Q: What does DFT-HSE06 give for Sr2Li3NaSe4 (Cm, monoclinic)?
A: The direction-averaged hole mass m_h (harmonic mean) is 0.577 m0, the arithmetic mean of the Voigt and Reuss shear moduli is 23.41 GPa, the E_Hill is 57.99 GPa, the frequency of the highest optical mode at Γ in the computed cell is 352.1 1/cm, the mixing energy relative to Li2SrSe2 and Na2SrSe2 in the P-3m1 structure is 19.23 meV atom⁻¹ and the Voigt-Reuss-Hill Poisson ratio ν_VRH is 0.238.

Task: estimate the GFN1-xTB (tight binding) result for B5N2SbPAs (Cm, monoclinic).
Answer: frequency of the highest optical mode at Γ in the computed cell 908.3 1/cm

Q: What does PET-MAD-S 1.6 (machine-learned potential) give for Hf2Ir (I4/mmm)?
A: The average volume per atom is 18.7 Å³/atom.

Q: What does DFT-PBEsol give for Al4Pd2Ir (Cmmm, orthorhombic) (remark: without LO-TO splitting)?
A: The top zone-centre optical mode is 360 1/cm.

Q: What does SevenNet-l3i5 (machine-learned potential) give for ZnMgSeTe (R3m, rhombohedral) (+0.8% biaxial strain in the (0001) plane)?
A: The average volume per atom is 28.8 Å³/atom.

Q: What does DFT-HSE06 give for AlLaSi (P-6m2, hexagonal)?
A: The wavenumber of the lowest-lying optical phonon at the Brillouin zone centre (negative if imaginary) is 89.99 1/cm.

Task: estimate the OFR2 result for Hf3ZrC4 (Pmmm, orthorhombic).
Answer: formation energy per atom -1.12 eV atom⁻¹

Task: estimate the DFT-r2SCAN result for Sn2NbSr2BaO9 (P3m1, trigonal).
Answer: wavenumber of the lowest-lying optical phonon at the Brillouin zone centre (negative if imaginary) -108.3 1/cm

Task: estimate the HSEsol result for CsRb3S2 (P-4m2).
Answer: elastic tensor component C13 11.16 GPa, elastic tensor component C33 31.09 GPa, elastic tensor component C44 6.16 GPa, Voigt-Reuss-Hill Poisson ratio ν_VRH 0.315, polycrystalline longitudinal sound velocity 2.945 km s⁻¹ and speed of sound (shear waves, polycrystal) 1.531 km s⁻¹

Q: What does DFT-HSE06 give for GaMo2Ta (P4/mmm, tetragonal)?
A: The wavenumber of the lowest-lying optical phonon at the Brillouin zone centre (negative if imaginary) is 148.1 1/cm.

Task: estimate the SevenNet-l3i5 (machine-learned potential) result for Cu4ScMg (F-43m, cubic) (remark: without LO-TO splitting).
Answer: top zone-centre optical mode 305 1/cm

Task: estimate the PET-MAD-S 1.6 (machine-learned potential) result for InLuKCsCl6 (R3, rhombohedral).
Answer: elastic tensor component C44 5.84 GPa, Voigt-Reuss-Hill Poisson ratio ν_VRH 0.344, polycrystalline longitudinal sound velocity 2.626 km s⁻¹, speed of sound (shear waves, polycrystal) 1.282 km s⁻¹ and θ_D^el 133.1 K

Q: What does DFT-r2SCAN give for NiHf6Ge2 (P-62m, hexagonal) (+1% uniaxial strain along [0001])?
A: The mean strain normal to the load axis is -0.363 %.

Task: estimate the HISS result for VFe4AlSi2 (R-3m) (-0.75% biaxial strain in the (10-10) plane) (remark: without LO-TO splitting).
Answer: top zone-centre optical mode 437 1/cm

Task: estimate the OFR2 result for cubic perovskite MoBaO3 (Pm-3m, cubic) (+1% uniaxial strain along [001]).
Answer: density of electronic states g(E) within roughly 0.2 eV on either side of the Fermi level 0.381 states/eV per atom, energy difference ΔE with respect to the unstrained lattice 0.469 meV atom⁻¹ and applied uniaxial stress (σ > 0 for tension) 1.699 GPa

Task: estimate the PBEsol+DMFT result for NbV2Zr3N6 (P3m1, trigonal).
Answer: calculated band gap E_g 0.00 eV

Task: estimate the DFT-r2SCAN result for Rh4Cr (I4/m, tetragonal).
Answer: average volume per atom 13.6 Å³/atom

Task: estimate the PET-MAD-S 1.6 (machine-learned potential) result for AlCuZr2 (I4/mmm, tetragonal).
Answer: average volume per atom 18.1 Å³/atom

Q: What does DFT-HSE06 give for SnPt6Mg (P4/mmm, tetragonal) (on the lattice of MgPt6Al)?
A: The density of electronic states g(E) within roughly 0.2 eV on either side of the Fermi level is 0.486 states/eV per atom.

Q: What does r²SCAN+D3(BJ) give for Hf3Se4Te2 (C2/m, monoclinic) (-1.5% biaxial strain in the (100) plane) (remark: without LO-TO splitting)?
A: The top zone-centre optical mode is 216 1/cm.

When CaF2 (Fm-3m) is measured, the volume is 13.59 Å³/atom (diffraction).
Task: estimate the DFT (LDA) result for fluorite calcium fluoride.
Answer: average volume per atom 12.6 Å³/atom

Q: What does DFT-HSE06 give for In3Co2Nb3 (P-62m, hexagonal)?
A: The density of electronic states g(E) within roughly 0.2 eV on either side of the Fermi level is 0.306 states/eV per atom, the spin polarization near the Fermi level is 31.09 % and the maximum site-projected spin moment is 1.625 Bohr magnetons.

Task: estimate the PBEsol+DMFT result for RuCu (Amm2).
Answer: long-time d-shell moment in the paramagnet (maximum over sites) 0.240 Bohr magnetons, largest instantaneous d-shell magnetic moment 1.585 Bohr magnetons and QP mass enhancement 1.260

When MgO (Fm-3m) at ambient pressure is measured, the band gap is 8.0 eV (probably optical gap).
Task: estimate the DFT-HSE06 result for h-MgO (P63/mmc) (at 8 GPa).
Answer: calculated band gap E_g 5.37 eV

Q: What does DFT-PBEsol give for Ga2Ir2Y (I4/mmm, tetragonal)?
A: The wavenumber of the lowest-lying optical phonon at the Brillouin zone centre (negative if imaginary) is 95.24 1/cm.

Task: estimate the PET-OMat-S (machine-learned potential) result for Zr2CSi (Pmn2_1, orthorhombic) (remark: doubtful: it relaxed to a cell whose proportions differ from the given one's by over 8%).
Answer: arithmetic mean of the Voigt and Reuss shear moduli 59.93 GPa, E_Hill 151.5 GPa, Voigt-Reuss-Hill Poisson ratio ν_VRH 0.264, polycrystalline longitudinal sound velocity 5.817 km s⁻¹, speed of sound (shear waves, polycrystal) 3.294 km s⁻¹ and θ_D^el 426.4 K

Q: What does DFT-PBEsol give for Pb5SnSi4Ge2 (Cm, monoclinic)?
A: The formation energy per atom is 0.31 eV atom⁻¹.

Q: What does rMS-RPBEl give for Al2Co2Ge (P-3m1, trigonal)?
A: The density of electronic states g(E) within roughly 0.2 eV on either side of the Fermi level is 0.631 states/eV per atom.

Task: estimate the DFT-HSE06 result for Mn4NiCo3 (Im-3m, cubic).
Answer: net magnetic moment μ 2.53 μB/atom

Task: estimate the MACE-MPA-0+D3(BJ) (machine-learned potential) result for PbSnHfBa3O9 (P3m1, trigonal).
Answer: average volume per atom 15.0 Å³/atom

Q: What does GAM give for Rb2K2Cs4SeS3 (Fmm2, orthorhombic) (remark: doubtful)?
A: The direction-averaged hole mass m_h (harmonic mean) is 2.647 m0.

Task: estimate the DFT-r2SCAN result for Mg3GeS4 (I-42m, tetragonal) (on the lattice of Mg3GeSe4).
Answer: static k value 11.7